With r²SCAN+rVV10, we obtain for HgMnCl6 (space group C2/m) a V/N of 24 A^3/atom.
Calculations on Hf$_5$Fe$_4$Ga (space group P4/mmm, #123) with DFT-PBEsol yield a V/N of 15 A^3/atom.
Calculations on Cd$_3$ZnS$_2$Te$_2$ (space group P3m1, #156) with DFT-r2SCAN yield a V/N of 28 A^3/atom.
Calculations on C40 chromium disilicide (space group P6$_2$22, #180) with SevenNet-l3i5 (machine-learned potential) yield a V/N of 12 A^3/atom. When it is measured, the volume is 12.02 Å³/atom (diffraction).
With r²SCAN+SOC, we obtain for Cs$_2$NaZnF$_6$ (space group Fm-3m, #225) a V/N of 16 A^3/atom.
Calculations on KCuBi$_2$O$_2$Se$_2$ (space group P-4m2, #115) with DFT-r2SCAN yield a V/N of 20 A^3/atom.
Calculations on MnFe$_2$Co$_4$Ni$_2$ (space group P3m1, #156) with DFT-PBEsol (remark: doubtful) yield a V/N of 10 A^3/atom.
Calculations on bismuth tantalate (space group I4$_1$/amd, #141) with DFT-r2SCAN yield a V/N of 16 A^3/atom. Measurements on BiTaO4 (Pnna) find a volume of 13.72 Å³/atom (diffraction).